- Bi2Si3O9 (P63/m), -1.2% uniaxial strain along [1-100]: DFT-PBEsol volume 13.6 Å³/atom
- Ag9Cu (Pmmm): r²SCAN+SOC volume 16.7 Å³/atom
- W3MoS2Se4Te2 (P3m1): HSE06+D3(BJ) (remark: doubtful) theoretical smallest direct gap 0.456 eV
- SnNb (R-3m): DFT-PBEsol volume 19.6 Å³/atom
- CoPt5Si3 (I-4m2): DFT-r2SCAN elastic constant C33 395.8 GPa, elastic constant C44 64.47 GPa, Poisson's ratio (Hill average) 0.332, longitudinal speed of sound in a polycrystal 4.965 km/s, transverse speed of sound in a polycrystal 2.492 km/s, elastic Debye temperature 339.1 K
- CS2 (P4_2/mnm), at a pressure of 2 GPa: r²SCAN+rVV10 lowest optical phonon at the zone centre (negative if imaginary) 81.54 cm⁻¹
- Pt2MnSe6 (C2/m), AFM, alternating (010) planes: DFT-HSE06 largest spin moment on one atom 3.712 μB
- Co4FeZr (F-43m): SevenNet-0 (machine-learned potential) longitudinal speed of sound in a polycrystal 5.617 km/s, transverse speed of sound in a polycrystal 2.408 km/s, elastic Debye temperature 346.7 K
- CuAu-type GaInP2: DFT (LDA) mean electron mass 0.07 m_e; vs expt.: GaInP2 (alloy, F-43m): electron mass = 0.092 m_e (film, optically detected cyclotron resonance)
- NbCr4Al3 (P4/mmm): DFT-r2SCAN elastic constant C13 81.39 GPa, elastic constant C33 242.1 GPa, elastic constant C44 113.8 GPa, largest spin moment on one atom 2.929 μB, orbital moment of the most magnetic element -0.009 μB, Poisson's ratio (Hill average) 0.209
- PdNb5TiTa (Immm), -1.2% [100] uniaxial strain: DFT-PBEsol volume 16.8 Å³/atom
- PtCs2TeO6 (P-3m1): PET-OMAD-S (machine-learned potential) shear modulus (Hill average) 14.68 GPa, Young's modulus (Hill average) 38.38 GPa, elastic constant C11 37.13 GPa, elastic constant C12 14.56 GPa, elastic constant C13 6.80 GPa, elastic constant C33 247.9 GPa
- InAgCoMg (P-42m): MACE-MPA-0 (machine-learned potential) lowest optical phonon at the zone centre (negative if imaginary) 54.37 cm⁻¹
- ScTiP2 (R-3m), on the lattice of ScHfP2: N12 density of states within about 0.2 eV of the Fermi level 0.544 states/eV per atom, mean Fermi velocity 4.060 10⁵ m/s
- RuTaGe (P-6m2): WC elastic constant C13 107.1 GPa, elastic constant C33 410.9 GPa, elastic constant C44 63.33 GPa, Poisson's ratio (Hill average) 0.333, longitudinal speed of sound in a polycrystal 5.247 km/s, transverse speed of sound in a polycrystal 2.627 km/s
- TaSSe, sheet, +3% uniaxial strain along a shortest lattice vector: DFT (LDA) (remark: without LO-TO splitting) top optical phonon 359 cm-1
- Ca3Y (P4/mmm): PET-OMAD-S (machine-learned potential) energy relative to the P4/nmm structure 44.25 meV/atom
- Nb3Mo2Cu2 (R3m): PET-OMAD-S (machine-learned potential) volume 15.6 Å³/atom
- As3NbO7 (C222_1): DFT-HSE06 theoretical smallest direct gap 1.215 eV
- Pt5Ni4Co (P4/mmm), +1.8% shear strain between [110] and [001]: DFT-PBEsol density of states within about 0.2 eV of the Fermi level 1.437 states/eV per atom, spin polarisation near the Fermi level -42.31 %, largest spin moment on one atom 1.866 μB, energy relative to the unstrained cell 1.826 meV/atom, shear stress 2.481 GPa
- Na2MoF6 (P-31m), +1.5% biaxial strain in the (10-10) plane: DFT-r2SCAN volume 13.4 Å³/atom
- Ti3S (P6_322): DFT-r2SCAN (remark: without LO-TO splitting) top optical phonon 495 cm-1
- Al6Rh2CuCo2Ru (Pmm2): DFT-r2SCAN volume 12.6 Å³/atom
- AlFeOsTi (F-43m), ε_biax = +2.4% in the (001) plane: PBEsol+DMFT largest lasting moment of a d shell in the paramagnet 0.695 μB, largest instantaneous moment of a d shell 1.860 μB, mass enhancement of the quasiparticles 1.558